Simulation summary

1. RuB2-type osmium diboride, -1% biaxial strain in the (001) plane: PBEsol resistivity ρ at 300 K 22 μΩ·cm [lab value: unstrained OsB2 (orthorhombic, Pmmn): resistivity 36 μΩ cm (ceramic, 300 K, four-probe ac resistivity)]
2. orthorhombic VW (Amm2): r2SCAN resistivity ρ at 300 K 13 μΩ·cm
3. MgPd2Ga (Cmcm): PBEsol resistivity ρ at 300 K 12 μΩ·cm
4. hexagonal YZrNi4Al2 (P-6m2): PBEsol resistivity ρ at 300 K 23 μΩ·cm
5. Au5In (P-62m): r2SCAN resistivity ρ at 300 K 9 μΩ·cm
6. VTiSiGe3 (C2): r2SCAN resistivity ρ at 300 K 20 μΩ·cm
7. tetragonal Cd2PtAg (P4/mmm): r2SCAN resistivity ρ at 300 K 6 μΩ·cm
8. TaSiP (P4/nmm), on the lattice of TaSiAs: r2SCAN resistivity ρ at 300 K 57 μΩ·cm